We ran PET-OMAD-S (machine-learned potential) on Y2Sc2AlN5 in R3m and found that its wavenumber of the lowest-lying optical phonon at the Brillouin zone centre (negative if imaginary) is 101.9 cm-1.
When NaSnO3 in P4mm is calculated with PBEsol, the density ρ is 4.248 g/cm^3, the mean nearest-neighbor separation is 2.085 Å, the unit-cell edge length a is 3.726 Å, the lattice parameter c is 5.341 Å and the mean Na-site bond distance (CN = 8) is 2.643 Å.
When Sc4YInN6 in Pm is calculated with RPBE (remark: doubtful: it includes the strain energy of another functional's geometry), the enthalpy of formation is -1.52 eV per atom.
When ZnTe ((111) biaxial strain, ε = +1%) is calculated with HSE06, the computed smallest direct gap is 1.696 eV. When unstrained ZnTe (F-43m) is measured, the band gap is 2.2 eV (approximate).
When MoSeTe in P-6m2 ((0001) biaxial strain, ε = +1.5%) is calculated with HSE06, the computed smallest direct gap is 1.361 eV.
We ran PBEsol on Mn3GaN in P4/mmm ((001) biaxial strain, ε = -3%) (remark: not the ground state) and found that its out-of-plane strain normal to (001) is 1.460 %.
We ran PBE on Ba4Zn2AsPBi2 in Cm ((001) plane strained biaxially by +3%, remaining dimensions unchanged) and found that its mean nearest-neighbor separation is 2.958 Å, its shortest Bi–neighbor distance in the first coordination shell is 2.952 Å and its first-shell Bi bond distance (max.) is 2.955 Å.
We ran PBEsol on Fe3Ga in Fm-3m (lattice parameters set to Fe3Si values) and found that its N(E) within ~0.2 eV of EF is 0.844 states/eV per atom, its average electron speed at the Fermi level is 2.381 10⁵ m/s, its spin polarization near EF is -14.27 % and its highest spin magnetic moment among all atomic sites is 2.281 μ_B. In the lab, unstrained Fe3Ga (Fm-3m) shows an ordered moment of 1.7 μB (for Fe).